ScCoSn (I4_1md, no. 109), spin-unpolarized | r2SCAN meta-GGA | ΔE_f -0.22 eV per atom
HfMn (Pm-3m, no. 221), spin-unpolarized | r2SCAN meta-GGA | ΔE_f 0.10 eV per atom
Li2AgBiO4 (P2/c, no. 13) | r2SCAN meta-GGA | ΔE_f -1.22 eV per atom
NaSb (P2_1/c, no. 14) | HSE06 hybrid DFT | ΔE_f -0.40 eV per atom; vs measured: formation enthalpy -66.2 kJ/mol, or -0.343 eV per atom (at 298 K)
palmierite-type Pb3V2O8 | r²SCAN+U | ΔE_f -1.99 eV per atom; vs measured: Pb3V2O8 (P21/c): formation enthalpy -2374 kJ/mol (298 K)
LiCa2Ag (Fm-3m, no. 225) | DFT (PBE) | ΔE_f -0.16 eV per atom
U3ON2 (C2/m) | r2SCAN meta-GGA | ΔE_f -1.88 eV per atom
KAgCl3 (I4/m) | HSEsol | ΔE_f -1.10 eV per atom
Ba2CeMoO6 (P4/mnc, no. 128) | r²SCAN+U | ΔE_f -3.05 eV per atom
inverse spinel Co2VO4 (Imma, no. 74) | r²SCAN+U | ΔE_f -1.80 eV per atom
LuThAu (Pnma) | r2SCAN meta-GGA | ΔE_f -0.54 eV per atom
ferruccite (NaBF4) (Cmcm) | HSE06 hybrid DFT | ΔE_f -3.10 eV per atom; vs measured: formation enthalpy -1774 kJ/mol (single crystal, 298 K)
AcCdInO4 (P2_1/c, no. 14) | r2SCAN meta-GGA | ΔE_f -2.21 eV per atom
ZrNbF8 (Cmmm, no. 65) | r2SCAN meta-GGA | ΔE_f -3.58 eV per atom
Cs2VBr4 (Imma, no. 74) | r²SCAN+U | ΔE_f -1.67 eV per atom
LuAl3C3 (P63/mmc) | r²SCAN+D3 | ΔE_f -0.49 eV per atom
PrNiGe (P6_3/mmc, no. 194) | DFT (PBE) | ΔE_f -0.68 eV per atom
Sr2Ca3Y4O11 (C2/m) | DFT (PBE) | ΔE_f -3.20 eV per atom
Mg2TaB4 (P6/mmm) | r2SCAN meta-GGA | ΔE_f -0.36 eV per atom
RbBeF3 (P2_12_12_1, no. 19) | r2SCAN meta-GGA | ΔE_f -3.38 eV per atom
Mg4TlSb2As (P4/mmm) | r2SCAN meta-GGA | ΔE_f -0.45 eV per atom
PtBe2 (I4/mmm, no. 139) | r2SCAN meta-GGA | ΔE_f -0.54 eV per atom
ordered Cs0.8Rb0.2Br (R-3m, no. 166) | r²SCAN+rVV10 | ΔE_f -2.04 eV per atom
Sr4MnO5 (R-3m, no. 166) | r2SCAN meta-GGA | ΔE_f -2.69 eV per atom